DFT results

Q: What does DFT (PBEsol) give for rutile HfO₂ (space group P4₂/mnm)?
A: The V/N is 12.3 Å3/atom.
Measurements on HfO2 (P21/c) find a volume of 11.53 Å³/atom (diffraction).

Q: What does PBE+U give for FeCo₃Cu₃O₈ (iron cobalt copper oxide) (space group R3̄m)?
A: The V/N is 13.0 Å3/atom.